Compound, Space group, Case, Functional, Result, lab value
rock-salt niobium monocarbide, "Fm-3m, No. 225", "(001) facet, 4.4 Å film", PBEsol, work function Φ 3.5 eV, NbC (Fm-3m): work function 4.02 eV (298 K)
wurtzite mercuric telluride, -, -, r²SCAN, calculated band gap 0.0 eV, "HgTe (F-43m): band gap 0 eV (a semimetal, at an unstated temperature)"